Calculated properties

Boltzmann equation in PET-MAD, on a structure that the potential relaxed and DFT didn't run on chalcopyrite magnesium silicon nitride (space group I-42d), temperature: 300 finished: relative weight of the Wigner coherence term in κ_lat at room temperature (BTE with an ML interatomic potential) = 0.76 %, 4ph share of the total scattering rate of heat-carrying phonons at room temperature (phonon BTE with an ML potential) = 2.1 %, phonon mean-free-path at a normalised accumulated thermal conductivity of 0.5 at room temperature (Peierls–Boltzmann equation, ML interatomic potential) = 107.9 nm, κph(300 K) along a from Boltzmann transport with a machine-learned force field = 56.56 W/(m·K), b-axis lattice thermal conductivity at room temperature (machine-learned interatomic potential, phonon BTE) = 56.56 W/(m·K), lattice contribution to the c-axis thermal conductivity at room temperature from Boltzmann transport theory with a machine learning potential (MLP) = 51.85 W/(m·K); vs experiment: MgSiN2 (Pna21): thermal conductivity 23 W/(m K) (polycrystal, 300 K)
Boltzmann equation in PET-MAD, on a structure that the potential relaxed and DFT didn't run on La2CO5 (space group C2/c), temperature: 300 finished: relative weight of the Wigner coherence term in κ_lat at room temperature (BTE with an ML interatomic potential) = 21.06 %, 4ph share of the total scattering rate of heat-carrying phonons at room temperature (phonon BTE with an ML potential) = 20.2 %, phonon mean-free-path at a normalised accumulated thermal conductivity of 0.5 at room temperature (Peierls–Boltzmann equation, ML interatomic potential) = 40.6 nm, κph(300 K) along a from Boltzmann transport with a machine-learned force field = 2.03 W/(m·K), b-axis lattice thermal conductivity at room temperature (machine-learned interatomic potential, phonon BTE) = 2.04 W/(m·K), lattice contribution to the c-axis thermal conductivity at room temperature from Boltzmann transport theory with a machine learning potential (MLP) = 2.46 W/(m·K)
Boltzmann equation in PET-MAD, on a structure that the potential relaxed and DFT didn't run on ZnBeTe2 (space group I-42d), temperature: 300 finished: relative weight of the Wigner coherence term in κ_lat at room temperature (BTE with an ML interatomic potential) = 0.77 %, 4ph share of the total scattering rate of heat-carrying phonons at room temperature (phonon BTE with an ML potential) = 9.1 %, phonon mean-free-path at a normalised accumulated thermal conductivity of 0.5 at room temperature (Peierls–Boltzmann equation, ML interatomic potential) = 290.3 nm, κph(300 K) along a from Boltzmann transport with a machine-learned force field = 18.03 W/(m·K), b-axis lattice thermal conductivity at room temperature (machine-learned interatomic potential, phonon BTE) = 18.03 W/(m·K), lattice contribution to the c-axis thermal conductivity at room temperature from Boltzmann transport theory with a machine learning potential (MLP) = 16.19 W/(m·K)
Boltzmann equation in PET-MAD, on a structure that the potential relaxed and DFT didn't run on Ca2BiScGe2O9 (space group P21/c), temperature: 300 finished: relative weight of the Wigner coherence term in κ_lat at room temperature (BTE with an ML interatomic potential) = 54.34 %, 4ph share of the total scattering rate of heat-carrying phonons at room temperature (phonon BTE with an ML potential) = 11.9 %, phonon mean-free-path at a normalised accumulated thermal conductivity of 0.5 at room temperature (Peierls–Boltzmann equation, ML interatomic potential) = 5.6 nm, κph(300 K) along a from Boltzmann transport with a machine-learned force field = 1.21 W/(m·K), b-axis lattice thermal conductivity at room temperature (machine-learned interatomic potential, phonon BTE) = 1.22 W/(m·K), lattice contribution to the c-axis thermal conductivity at room temperature from Boltzmann transport theory with a machine learning potential (MLP) = 1.22 W/(m·K)
Boltzmann equation in PET-MAD, on a structure that the potential relaxed and DFT didn't run on KNbO2 (space group P-6m2), temperature: 300 finished: relative weight of the Wigner coherence term in κ_lat at room temperature (BTE with an ML interatomic potential) = 0.28 %, 4ph share of the total scattering rate of heat-carrying phonons at room temperature (phonon BTE with an ML potential) = 10.8 %, phonon mean-free-path at a normalised accumulated thermal conductivity of 0.5 at room temperature (Peierls–Boltzmann equation, ML interatomic potential) = 37.8 nm, κph(300 K) along a from Boltzmann transport with a machine-learned force field = 39.99 W/(m·K), b-axis lattice thermal conductivity at room temperature (machine-learned interatomic potential, phonon BTE) = 39.99 W/(m·K), lattice contribution to the c-axis thermal conductivity at room temperature from Boltzmann transport theory with a machine learning potential (MLP) = 12.43 W/(m·K)
Boltzmann equation in PET-MAD, on a structure that the potential relaxed and DFT didn't run on LiAg3Si2O6 (space group Pca21), temperature: 300 finished: relative weight of the Wigner coherence term in κ_lat at room temperature (BTE with an ML interatomic potential) = 52.31 %, 4ph share of the total scattering rate of heat-carrying phonons at room temperature (phonon BTE with an ML potential) = 12.5 %, phonon mean-free-path at a normalised accumulated thermal conductivity of 0.5 at room temperature (Peierls–Boltzmann equation, ML interatomic potential) = 1.3 nm, κph(300 K) along a from Boltzmann transport with a machine-learned force field = 0.98 W/(m·K), b-axis lattice thermal conductivity at room temperature (machine-learned interatomic potential, phonon BTE) = 1.35 W/(m·K), lattice contribution to the c-axis thermal conductivity at room temperature from Boltzmann transport theory with a machine learning potential (MLP) = 0.76 W/(m·K)
Boltzmann equation in PET-OMat, on a structure that the potential relaxed and DFT didn't run on TlNdTe2 (space group P63/mmc), temperature: 300 finished: relative weight of the Wigner coherence term in κ_lat at room temperature (BTE with an ML interatomic potential) = 11.19 %, 4ph share of the total scattering rate of heat-carrying phonons at room temperature (phonon BTE with an ML potential) = 22.2 %, phonon mean-free-path at a normalised accumulated thermal conductivity of 0.5 at room temperature (Peierls–Boltzmann equation, ML interatomic potential) = 9.4 nm, κph(300 K) along a from Boltzmann transport with a machine-learned force field = 0.74 W/(m·K), b-axis lattice thermal conductivity at room temperature (machine-learned interatomic potential, phonon BTE) = 0.74 W/(m·K), lattice contribution to the c-axis thermal conductivity at room temperature from Boltzmann transport theory with a machine learning potential (MLP) = 0.43 W/(m·K)
Boltzmann equation in PET-MAD, on a structure that the potential relaxed and DFT didn't run on MgTiWFeCoAs3 (space group P3m1), temperature: 300 finished: relative weight of the Wigner coherence term in κ_lat at room temperature (BTE with an ML interatomic potential) = 1.98 %, 4ph share of the total scattering rate of heat-carrying phonons at room temperature (phonon BTE with an ML potential) = 3.7 %, phonon mean-free-path at a normalised accumulated thermal conductivity of 0.5 at room temperature (Peierls–Boltzmann equation, ML interatomic potential) = 30.6 nm, κph(300 K) along a from Boltzmann transport with a machine-learned force field = 9.53 W/(m·K), b-axis lattice thermal conductivity at room temperature (machine-learned interatomic potential, phonon BTE) = 9.53 W/(m·K), lattice contribution to the c-axis thermal conductivity at room temperature from Boltzmann transport theory with a machine learning potential (MLP) = 3.05 W/(m·K)
Boltzmann equation in PET-MAD, on a structure that the potential relaxed and DFT didn't run on CaBe2P2O8 (space group P-3), temperature: 300 finished: relative weight of the Wigner coherence term in κ_lat at room temperature (BTE with an ML interatomic potential) = 2.56 %, 4ph share of the total scattering rate of heat-carrying phonons at room temperature (phonon BTE with an ML potential) = 5.0 %, phonon mean-free-path at a normalised accumulated thermal conductivity of 0.5 at room temperature (Peierls–Boltzmann equation, ML interatomic potential) = 25.7 nm, κph(300 K) along a from Boltzmann transport with a machine-learned force field = 11.59 W/(m·K), b-axis lattice thermal conductivity at room temperature (machine-learned interatomic potential, phonon BTE) = 11.59 W/(m·K), lattice contribution to the c-axis thermal conductivity at room temperature from Boltzmann transport theory with a machine learning potential (MLP) = 8.28 W/(m·K)
Boltzmann equation in PET-OMat, on a structure that the potential relaxed and DFT didn't run on KVO2 (space group R-3m), temperature: 300 finished: relative weight of the Wigner coherence term in κ_lat at room temperature (BTE with an ML interatomic potential) = 6.30 %, 4ph share of the total scattering rate of heat-carrying phonons at room temperature (phonon BTE with an ML potential) = 8.0 %, phonon mean-free-path at a normalised accumulated thermal conductivity of 0.5 at room temperature (Peierls–Boltzmann equation, ML interatomic potential) = 5.5 nm, κph(300 K) along a from Boltzmann transport with a machine-learned force field = 5.86 W/(m·K), b-axis lattice thermal conductivity at room temperature (machine-learned interatomic potential, phonon BTE) = 5.86 W/(m·K), lattice contribution to the c-axis thermal conductivity at room temperature from Boltzmann transport theory with a machine learning potential (MLP) = 4.58 W/(m·K)
Boltzmann equation in PET-MAD, on a structure that the potential relaxed and DFT didn't run on PtHf2O6 (space group P42/mnm), temperature: 300 finished: relative weight of the Wigner coherence term in κ_lat at room temperature (BTE with an ML interatomic potential) = 2.95 %, 4ph share of the total scattering rate of heat-carrying phonons at room temperature (phonon BTE with an ML potential) = 5.6 %, phonon mean-free-path at a normalised accumulated thermal conductivity of 0.5 at room temperature (Peierls–Boltzmann equation, ML interatomic potential) = 61.9 nm, κph(300 K) along a from Boltzmann transport with a machine-learned force field = 17.02 W/(m·K), b-axis lattice thermal conductivity at room temperature (machine-learned interatomic potential, phonon BTE) = 17.02 W/(m·K), lattice contribution to the c-axis thermal conductivity at room temperature from Boltzmann transport theory with a machine learning potential (MLP) = 18.17 W/(m·K)
Boltzmann equation in PET-MAD, on a structure that the potential relaxed and DFT didn't run on CdInPS (space group P3m1), temperature: 300 finished: relative weight of the Wigner coherence term in κ_lat at room temperature (BTE with an ML interatomic potential) = 0.13 %, 4ph share of the total scattering rate of heat-carrying phonons at room temperature (phonon BTE with an ML potential) = 23.9 %, phonon mean-free-path at a normalised accumulated thermal conductivity of 0.5 at room temperature (Peierls–Boltzmann equation, ML interatomic potential) = 253.0 nm, κph(300 K) along a from Boltzmann transport with a machine-learned force field = 18.96 W/(m·K), b-axis lattice thermal conductivity at room temperature (machine-learned interatomic potential, phonon BTE) = 18.96 W/(m·K), lattice contribution to the c-axis thermal conductivity at room temperature from Boltzmann transport theory with a machine learning potential (MLP) = 18.19 W/(m·K)
Boltzmann equation in PET-MAD, on a structure that the potential relaxed and DFT didn't run on CaV2O5 (space group Pmmn), temperature: 300 finished: relative weight of the Wigner coherence term in κ_lat at room temperature (BTE with an ML interatomic potential) = 6.53 %, 4ph share of the total scattering rate of heat-carrying phonons at room temperature (phonon BTE with an ML potential) = 6.9 %, phonon mean-free-path at a normalised accumulated thermal conductivity of 0.5 at room temperature (Peierls–Boltzmann equation, ML interatomic potential) = 13.2 nm, κph(300 K) along a from Boltzmann transport with a machine-learned force field = 4.78 W/(m·K), b-axis lattice thermal conductivity at room temperature (machine-learned interatomic potential, phonon BTE) = 6.85 W/(m·K), lattice contribution to the c-axis thermal conductivity at room temperature from Boltzmann transport theory with a machine learning potential (MLP) = 3.77 W/(m·K)
Boltzmann equation in PET-MAD, on a structure that the potential relaxed and DFT didn't run on RbCdAlTe3 (space group C2/c), temperature: 300 finished: relative weight of the Wigner coherence term in κ_lat at room temperature (BTE with an ML interatomic potential) = 47.55 %, 4ph share of the total scattering rate of heat-carrying phonons at room temperature (phonon BTE with an ML potential) = 17.9 %, phonon mean-free-path at a normalised accumulated thermal conductivity of 0.5 at room temperature (Peierls–Boltzmann equation, ML interatomic potential) = 2.1 nm, κph(300 K) along a from Boltzmann transport with a machine-learned force field = 0.37 W/(m·K), b-axis lattice thermal conductivity at room temperature (machine-learned interatomic potential, phonon BTE) = 0.36 W/(m·K), lattice contribution to the c-axis thermal conductivity at room temperature from Boltzmann transport theory with a machine learning potential (MLP) = 0.17 W/(m·K)
Boltzmann equation in PET-MAD, on a structure that the potential relaxed and DFT didn't run on NaTaO2 (space group P-6m2), temperature: 300 finished: relative weight of the Wigner coherence term in κ_lat at room temperature (BTE with an ML interatomic potential) = 0.00 %, 4ph share of the total scattering rate of heat-carrying phonons at room temperature (phonon BTE with an ML potential) = 8.0 %, phonon mean-free-path at a normalised accumulated thermal conductivity of 0.5 at room temperature (Peierls–Boltzmann equation, ML interatomic potential) = 68.2 nm, κph(300 K) along a from Boltzmann transport with a machine-learned force field = 61.51 W/(m·K), b-axis lattice thermal conductivity at room temperature (machine-learned interatomic potential, phonon BTE) = 61.51 W/(m·K), lattice contribution to the c-axis thermal conductivity at room temperature from Boltzmann transport theory with a machine learning potential (MLP) = 8.47 W/(m·K)
Boltzmann equation in PET-MAD, on a structure that the potential relaxed and DFT didn't run on LaBO3 (lanthanum orthoborate) (space group Pnma), temperature: 300 finished: relative weight of the Wigner coherence term in κ_lat at room temperature (BTE with an ML interatomic potential) = 9.68 %, 4ph share of the total scattering rate of heat-carrying phonons at room temperature (phonon BTE with an ML potential) = 5.6 %, phonon mean-free-path at a normalised accumulated thermal conductivity of 0.5 at room temperature (Peierls–Boltzmann equation, ML interatomic potential) = 13.2 nm, κph(300 K) along a from Boltzmann transport with a machine-learned force field = 3.08 W/(m·K), b-axis lattice thermal conductivity at room temperature (machine-learned interatomic potential, phonon BTE) = 3.34 W/(m·K), lattice contribution to the c-axis thermal conductivity at room temperature from Boltzmann transport theory with a machine learning potential (MLP) = 3.67 W/(m·K)